Computed values

tetragonal hafnium germanate in I4<sub>1</sub>/amd; DFT-LDA; bulk modulus: 235 GPa; vs experiment: HfGeO4 (I41/a): bulk modulus 242 GPa (high-pressure angle-dispersive powder X-ray diffraction)
monoclinic Nb4 V1 in C2/m; GGA-PBEsol; bulk modulus: 183 GPa
tetragonal Cu2 Ge1 Sb2 Si1 Zr2 in P-4m2; PET-MAD-S 1.6 (machine-learned potential); bulk modulus: 107 GPa
AlRuPdIn in F-43m; PET-OMat-S (machine-learned potential); bulk modulus: 156 GPa
cubic gold in Fm-3m; PET-OMAD-S (machine-learned potential); bulk modulus: 161 GPa; vs experiment: bulk modulus 166 GPa (fcc)
Y3Si2N3O4 in I-4m2; MACE-MPA-0 (machine-learned potential); bulk modulus: 207 GPa
Ag2CO3 in P21/m; r2SCAN meta-GGA; bulk modulus: 67 GPa
cubic Al1 Hg1 Sc2 in Fm-3m; PET-OMat-S (machine-learned potential); bulk modulus: 75 GPa
LiSbSe2 in R-3m; PET-OMat-S+D3(BJ) (machine-learned potential); bulk modulus: 46 GPa
tetragonal Al2 Pt1 Rh1 in P4/mmm; MACE-MPA-0 (machine-learned potential); bulk modulus: 201 GPa
BaZrP2 in R-3m; HSE06 hybrid DFT; bulk modulus: 76 GPa
Cu3RhAl4 in Im-3m; PET-OMat-S (machine-learned potential); bulk modulus: 133 GPa
In2Al2As3Bi in Amm2; GGA-PBEsol; bulk modulus: 55 GPa
monoclinic S3 Se1 Te2 Zn6 in C2; Stillinger-Weber (force field); bulk modulus: 83 GPa
cubic Au1 Ga1 Sn1 in F-43m; GGA-PBEsol; bulk modulus: 81 GPa
tetragonal Al1 Au1 I4 in I-4; PET-OMAD-S+D3(BJ) (machine-learned potential); bulk modulus: 18 GPa
CaIrMnSi2 in I-4m2; PET-OMat-S (machine-learned potential); bulk modulus: 114 GPa
monoclinic Ca2 Mn1 Ni2 in C2/m; GGA-PBEsol; bulk modulus: 64 GPa
rhombohedral Al2 As2 Ca1 in R-3m; PET-OMAD-S (machine-learned potential); bulk modulus: 59 GPa
tetragonal Br5 Cs4 Tl1 in I4; DFT-LDA; bulk modulus: 22 GPa
trigonal Au4 Cu1 In1 in P3m1; r2SCAN meta-GGA; bulk modulus: 126 GPa
rhombohedral Ba1 F3 Fr1 in R3c; PET-MAD-S 1.6 (machine-learned potential); bulk modulus: 32 GPa
MgY2Au in P4/mmm; MACE-MPA-0 (machine-learned potential); bulk modulus: 53 GPa
cubic Ga1 Mg1 Pd2 in Fm-3m; r2SCAN meta-GGA; bulk modulus: 137 GPa
orthorhombic Ga1 Nb1 in Cmmm; PET-MAD-S 1.6 (machine-learned potential) (remark: doubtful: it relaxed to a cell whose proportions differ from the given one's by over 8%); bulk modulus: 122 GPa
hexagonal Cu1 Ni2 Ru1 in P-6m2; HSE06 hybrid DFT; bulk modulus: 206 GPa
tetragonal Pd1 Pt2 Rh1 in P4/mmm; PET-OMat-S (machine-learned potential); bulk modulus: 216 GPa
orthorhombic Mo1 Ta1 V2 W2 in Amm2; PET-OMAD-S (machine-learned potential); bulk modulus: 227 GPa
monoclinic Ca1 K2 O4 Pb1 in P2/m; GGA-PBEsol; bulk modulus: 75 GPa
monoclinic Fe1 Mn2 in C2/c; GGA-PBEsol; bulk modulus: 317 GPa
cubic Al1 Li1 Sn1 in F-43m, cell parameters taken from LiAlGe; GGA-PBEsol; bulk modulus: 107 GPa
monoclinic Pb4 Se1 Sn1 Te4 in C2/m; GGA-PBEsol; bulk modulus: 47 GPa